{"compound": "Li2TmTl5", "space_group": "#123", "method": "PBEsol, fully quasi-harmonic", "PBEsol orientation-averaged coefficient of linear thermal expansion α at 300 K in the full quasiharmonic approximation [ppm/°C]": 36.5}
{"compound": "CuGe2P2", "space_group": "#141", "system": "compare: mixture", "method": "RPBE", "volume V from the Hammer–Hansen–Nørskov functional (RPBE) [A^3/atom]": 20.58, "ΔEf (RPBE) [eV per atom]": -0.034}
{"compound": "KCrTe", "space_group": "#129", "method": "r2SCAN+rVV10", "magnetic moment [μB per atom]": 0.00}
{"compound": "Ba3In2N4", "space_group": "#52", "method": "DD-RSH-CAM with spin-orbit coupling", "calculated lowest direct band-to-band transition energy minus band gap in DD-RSH-CAM [eV]": 0.07}
{"compound": "Li3PdH3", "space_group": "P4/mmm", "method": "DFT-PBEsol", "smallest principal value of the phonon-limited resistivity tensor at 300 K [μΩ-cm]": 11.83, "maximum-to-minimum directional resistivity ratio": 36.83, "phonon-limited electrical resistivity at 77 K from the Ziman formula [μΩ-cm]": 1.32, "temperature coefficient of the phonon-limited resistivity at 300 K [% per K]": 0.558, "Drude relaxation time at 300 K [fs]": 43.7, "DFT-PBEsol intraband plasma frequency [eV]": 2.53}
{"compound": "AgC4N3", "space_group": "#43", "method": "DFT-r2SCAN", "formation enthalpy [eV per atom]": 0.51}
{"compound": "Li2Pd2Sn", "space_group": "#160", "method": "DFT-r2SCAN", "hyperbolic bandwidth [eV]": 0.00, "CIELAB chroma": 7, "lightness index L*": 82, "CIE a*": 0.00, "b*": 7, "lowest principal plasma energy [eV]": 5.38}
{"compound": "Cs2GeV2O8", "space_group": "P-3", "method": "r2SCAN+rVV10", "formation enthalpy [eV per atom]": -2.37}
{"compound": "Ca3WO6", "space_group": "#14", "method": "G0W0 with spin-orbit coupling", "calculated energy band gap [eV]": 5.20, "experimental value": "band gap 3.6 eV (powder, diffuse reflectance)"}
{"compound": "Hg3O", "space_group": "#2", "method": "r2SCAN+rVV10", "volume [A^3/atom]": 19.9}
{"compound": "Sr2AlSbO6", "space_group": "#164", "method": "DFT-r2SCAN", "DOS effective mass of electrons mde [m0]": 0.41, "m*e along the lightest axis [m0]": 0.41, "largest principal value of the conduction-band effective mass tensor [m0]": 0.46, "energy separation to the next conduction band at the CBM [eV]": 0.77, "hole density-of-states effective mass [m0]": 1.52, "mh* along the lightest direction [m0]": 1.23}
{"compound": "monoclinic AlNbO4", "method": "DFT-PBEsol", "theoretical density [g cm⁻³]": 4.33}
{"compound": "Ba2LuSbO6", "space_group": "#225", "method": "DFT-HSE06", "formation enthalpy [eV per atom]": -2.75}
{"compound": "Cd(NO3)Br", "space_group": "#33", "method": "r2SCAN+rVV10", "volume [A^3/atom]": 16.8}
{"compound": "Zn8BN", "space_group": "#156", "method": "DFT-PBEsol", "volume [A^3/atom]": 13.7}
{"compound": "TiNbS2", "space_group": "#187", "method": "DFT-r2SCAN", "resistivity ρ at 300 K [μΩ-cm]": 19.3}
{"compound": "B3C2N2F3", "space_group": "Amm2", "method": "DFT-HSE06", "calculated energy band gap [eV]": 1.77}
{"compound": "Li2BaZn2", "space_group": "#166", "method": "DFT-r2SCAN", "calculated energy band gap [eV]": 0.00}
{"compound": "Li3AcBi2", "space_group": "#164", "method": "r2SCAN+rVV10", "magnetic moment [μB per atom]": 0.00}
{"compound": "CuS", "space_group": "#164", "method": "DFT-r2SCAN", "formation enthalpy [eV per atom]": -0.29, "experimental value": "CuS (hexagonal, P63/mmc): formation enthalpy -53 kJ/mol"}
{"compound": "LiCuSb2S4", "space_group": "#11", "method": "r2SCAN+rVV10", "remark": "without LO-TO splitting", "top zone-centre optical mode [1/cm]": 423}
{"compound": "zinc-blende CdTe", "space_group": "F-43m", "system": "start: r²SCAN", "method": "G₀W₀@r2SCAN", "minimum direct band gap Eg (G0W0 on r2SCAN) [eV]": 1.74, "energy of the minimum direct gap above Eg in r²SCAN-based G₀W₀ [eV]": 0.00, "experimental value": "band gap 1.44 eV"}
{"compound": "YRhH", "space_group": "#123", "method": "phonons alone in r2SCAN, at 300 K", "electronic mean free path ℓ at T = 300 K calculated with r²SCAN [nm]": 12.9}
{"compound": "Tl3(BH4)Cl2", "space_group": "#156", "method": "vdW-DF-cx", "theoretical density [g cm⁻³]": 5.69, "ΔE vs. competing phases [meV atom⁻¹]": 43}